Simulation summary

Q: What does r²SCAN+rVV10 give for tetragonal thallium indium ditelluride (I4/mcm)?
A: The formation energy is -0.5 eV atom⁻¹.

Q: What does r2SCAN give for La6Mg22Al (Fm-3m)?
A: The formation energy is -0.1 eV atom⁻¹.

Task: estimate the r²SCAN+U result for LiLa2FeO6 (C2/m).
Answer: formation energy -2.8 eV atom⁻¹

Task: estimate the r2SCAN result for NbPtAu (P4mm).
Answer: formation energy -0.4 eV atom⁻¹

Task: estimate the r2SCAN result for Ra2ScGaO5 (P63/mmc).
Answer: formation energy -2.9 eV atom⁻¹

Q: What does HSE06+D3 give for ScInP2S6 (P-3)?
A: The formation energy is -0.7 eV atom⁻¹.

Task: estimate the r2SCAN result for La2Pd8B (Amm2).
Answer: formation energy -0.7 eV atom⁻¹

Task: estimate the r2SCAN result for B2 ScPt (Pm-3m).
Answer: formation energy -1.3 eV atom⁻¹
In the lab, it shows a formation enthalpy of -209.6 kJ/mol.

Q: What does r2SCAN give for CeTaC2 (R-3m)?
A: The formation energy is -0.5 eV atom⁻¹.

Q: What does r2SCAN give for ThAlGeSi (P-3m1)?
A: The formation energy is -0.5 eV atom⁻¹.

Task: estimate the optB86b-vdW result for AlOCl (Pmmn).
Answer: formation energy -2.6 eV atom⁻¹
Experiment gives it a formation enthalpy of -794.8 kJ/mol (powder, 298 K, solution calorimetry).

Task: estimate the r2SCAN result for TmPtAs (P63/mmc).
Answer: formation energy -1.4 eV atom⁻¹